Calculated properties

DFT (r2SCAN) gives monoclinic ZnAg₂SiO₄ in Pc (-1% uniaxial strain parallel to [001]) a volume of 13.0 A^3/atom. Measurements on unstrained ZnAg2SiO4 (Pc) find a volume of 12.98 Å³/atom (diffraction).
vdW-DF2 gives tetragonal GaZn₂V in P4/mmm a volume of 15.4 A^3/atom.